DFT results

r2SCAN run on trigonal Hf2LiN3 [P-3m1] finished: hole conductivity effective mass (directional harmonic mean) = 0.770 m_0
LDA run on monoclinic WZnO4, -2.4% uniaxial deformation along [001] finished: mean atomic volume = 11 Å³ per atom [experiment: unstrained WZnO4 (P2/c): volume = 11.03 Å³/atom (diffraction)]